Calculated properties

KAuSe2 [#127] was studied in DFT-r2SCAN, where its cell volume per atom equals 27.9 A^3/atom. In experiments on it, the volume is 27.16 Å³/atom (diffraction).

Ca6HfO8 [#225] was studied in MACE-MPA-0 (machine-learned potential), where its cell volume per atom equals 14.8 A^3/atom.

Within DFT-PBEsol, SrCa2PbTe3Se [#6] is found to have a polycrystalline P-wave velocity of 3.658 km s⁻¹, a speed of sound (shear waves, polycrystal) of 2.090 km s⁻¹ and a Θ_D (elastic) of 218.5 K.

Within mTASK, RaPbSO6 [#149] is found to have a computed smallest valence-to-conduction band gap at the same k-point of 2.592 eV.

Li2Sc2STe3 [#5] was studied in r2SCAN+D3(BJ)-ATM, where its computed VBM–CBM gap equals 1.96 eV.

Within evGW0@r2SCAN, Ca2AgO6I [#146] (uniaxial strain ε = +4.5% along [1-100]) is found to have a computed smallest valence-to-conduction band gap at the same k-point of 3.773 eV.

stishovite (SiO2) [P42/mnm] was studied in PET-OMAD-S (machine-learned potential) (remark: without LO-TO splitting), where its highest-frequency Γ mode without LO–TO splitting equals 911 cm^-1. Measurements on it find a highest zone-centre phonon of 966.2 cm⁻¹ (Raman).

LiAl2NbO6 [#146] was studied in optB86b-vdW, where its hole effective mass m_h* harmonically averaged over directions equals 2.270 mₑ.